## MgCd2Te3 (Imm2)
hybrid DFT (HSE06) results
formation enthalpy: -0.74 eV per atom

## α-Na2S2 (P-62m)
r2SCAN+rVV10 results
bulk modulus K: 32 GPa

## Ni3TeO6 (Ia-3)
r2SCAN+U results
calculated band gap: 2.10 eV
lab value: Ni3TeO6 (R3): optical gap 2.6 eV (roughly, the onset of strong interband transitions, at 4.2 and 300 K, from optical transmittance, on a single crystal)

## CrRe2N2 (Pbcm)
DFT (r2SCAN) results
net magnetization: 0.00 Bohr magnetons per atom

## KTiW3Si8N16 (Amm2)
DFT (r2SCAN) results
bulk modulus K: 101 GPa

## TiCuAg2 (Pmmn), (1 0 0)-oriented surface
DFT (r2SCAN) results
electron work function: 3.91 eV

## Sc2Si2O7 (P-1), (0 0 1)-oriented surface
DFT (r2SCAN) results
valence band maximum below the vacuum level: 7.51 eV

## LuReC2 (P6_3/mmc), (10-12)-oriented surface
DFT (r2SCAN) results
electron work function: 4.28 eV

## Zn16IrP7N24 (Pm)
r2SCANh results
net magnetization: 0.00 Bohr magnetons per atom

## CsGaSe2 (C2/c)
r2SCAN, without spin-orbit coupling, at 300 K results
DOS effective mass of electrons m_de: 1.92 mₑ
DOS effective mass m_d* for holes: 3.42 mₑ

## Ti3WSiB7 (Cmcm)
DFT (PBEsol) results
average volume per atom: 9.0 Å^3/atom

## Mo7Si16AsO48 (P2)
r2SCAN+U results
formation enthalpy: -2.64 eV per atom

## BeSi3As2 (I-4m2), interstitial H
the study of a defect (r2SCAN, against HSE06's band edges) results
energy of formation of the defect with the Fermi energy at the gap centre, in the growth limit that favours it: 1.79 eV

## LaPd2Ga3 (P6/mmm)
DFT (PBEsol) results
formation enthalpy: -0.79 eV per atom

## W18C19 (P-6)
DFT (r2SCAN) results
modulus of elasticity in shear: 250 GPa
tensile modulus: 607 GPa

## CoNiSn3 (P3m1), (0001) surface
DFT (r2SCAN) results
r2SCAN energy change on adsorption of H2S without dissociation: -0.09 eV

## KHf2Zr2N5 (R-3m)
DFT (PBEsol) results
calculated density: 8.36 g cm⁻³
decomposition energy ΔE_d (compound minus competing phases): 11 meV per atom
electronic DOS g(E_F): 0.15 per eV per atom

## FeCo3Pt2 (P4/mmm)
DFT (r2SCAN) results
modulus of elasticity in shear: 105 GPa
tensile modulus: 272 GPa

## Y2Te3 (Fddd)
r2SCAN+rVV10 results
bulk modulus K: 35 GPa

## Bi5Te6 (Cm), no spin
r2SCAN+rVV10 results
calculated density: 6.78 g cm⁻³
cohesive energy (E_coh): 2.69 eV per atom

## NH4RbCd2F6 (Pmn21)
r2SCAN+rVV10 results
formation enthalpy: -1.93 eV per atom

## SrPtO3 (Pnma), (011) surface
DFT (r2SCAN) results
remark: may be polar
surface energy: 1.34 J/m2

## GaAsO4 (Cmcm), (1 1 2)-oriented surface
band alignment in G0W0 (on r2SCAN's bands) results
quasiparticle ionisation energy (IE) from G_0W_0: 9.63 eV
G0W0 electron affinity of the most stable surface: 4.68 eV

## Tb8CrTe13Cl (Cmc21)
DFT (r2SCAN) results
modulus of elasticity in shear: 32 GPa
tensile modulus: 82 GPa

## Sb16Te3 (R-3m)
r2SCAN+D4 results
average volume per atom: 31.3 Å^3/atom

## MnCo4Ga3 (Pmmm)
DFT (r2SCAN) results
bulk modulus K: 170 GPa

## Ni3Cu6Ag2Au2Al6 (Cmmm), (010) surface, no spin
DFT (r2SCAN) results
surface energy: 1.00 J/m2

## ZrNbCAs (P-6m2)
DFT (r2SCAN) results
bulk modulus K: 195 GPa

## La2FeInO6 (P2_1/c)
hybrid DFT (HSE06) results
largest site-resolved magnetic moment: 4.04 μ_B
saturation magnetisation μ_0M_s: 0.00 T
FM stabilisation energy against the most favourable competing order: -11 meV per magnetic atom

## Cu4GeS4 (P21/c)
hybrid DFT (HSE06) results
calculated band gap: 1.38 eV

## ZrCoNi4 (F-43m)
DFT (r2SCAN) results
formation enthalpy: -0.28 eV per atom

## ordered Ba4Mg0.5Zn0.5MnPd4 (P2/m), (0 0 1)-oriented surface
r2SCAN+rVV10 results
surface energy: 0.28 J/m2